Compound; Space group; System; Method; Remark; Result; observed
AgAlTe2 (silver aluminum telluride); No. 122; uniaxial [110] strain of +1.6%; PBEsol; -; calculated energy band gap 1.07 eV; unstrained AgAlTe2 (I-42d): band gap 2.27 eV (300 K, room-temperature measurement quoted from Tell et al.)
HfS3 (hafnium trisulfide); No. 11; uniaxial [010] strain of +3%; rVV10; -; wavenumber of the lowest-lying optical phonon at the Brillouin zone centre (negative if imaginary) 68.30 1/cm; -
CsBC; No. 187; -; PBEsol; -; "DOS near EF (about ±0.2 eV) 0.108 states/eV per atom; E_Hill 195.0 GPa; single-crystal elastic constant C11 340.6 GPa; single-crystal elastic constant C13 -1.45 GPa; single-crystal elastic constant C33 200.9 GPa; single-crystal elastic constant C44 41.59 GPa"; -
TiRuCoGa intermetallic; No. 216; pressure: 4 GPa; PBEsol+DMFT; -; calculated energy band gap 0.00 eV; -
CoGa2Al6 intermetallic; No. 189; -; r2SCAN; -; volume 15.6 Å³/atom; -
MgLa2 intermetallic; No. 63; biaxial ε∥ = +1%, (001) plane; r2SCAN; -; volume 34.4 Å³/atom; -
Be3Cd3S2Se4; No. 156; -; B3LYP; -; volume 22.6 Å³/atom; -
LiZnP (lithium zinc phosphide); No. 129; -; PBEsol; -; wavenumber of the lowest-lying optical phonon at the Brillouin zone centre (negative if imaginary) 122.9 1/cm; -
MgCdSnS3; P3m1; +0.5% biaxial strain in the (11-20) plane; PET-OMat-S (machine-learned potential); -; volume 21.4 Å³/atom; -
VO (vanadium monoxide); No. 129; strained +1.5% in shear between [100] and [001]; r2SCAN; without LO-TO splitting; highest Γ-point phonon frequency 501 1/cm; -
BaIr intermetallic; No. 166; -; PBEsol; -; ρ0λ along c 73.99 10⁻¹⁶ Ω m²; -
ZrWTi2 intermetallic; No. 225; -; PBEsol; -; "DOS near EF (about ±0.2 eV) 1.832 states/eV per atom; average Fermi velocity 3.675 10⁵ m/s; direction-averaged ωp 6.820 eV; ⟨ρλ⟩ (orientational average) 4.556 10⁻¹⁶ Ω m²"; -
Rh10SnPb intermetallic; No. 12; -; PBEsol; doubtful: it relaxed to a cell whose proportions differ from the given one's by over 8%; B0 241 GPa; -
YAl2; P6/mmm; -; HSE06; -; wavenumber of the lowest-lying optical phonon at the Brillouin zone centre (negative if imaginary) 162.9 1/cm; -
Ca3AlO; Pm-3m; -; PBEsol; -; DOS near EF (about ±0.2 eV) 0.733 states/eV per atom; -
tantalum germanide TaGe; No. 65; -; PBEsol; -; calculated energy band gap 0.00 eV; -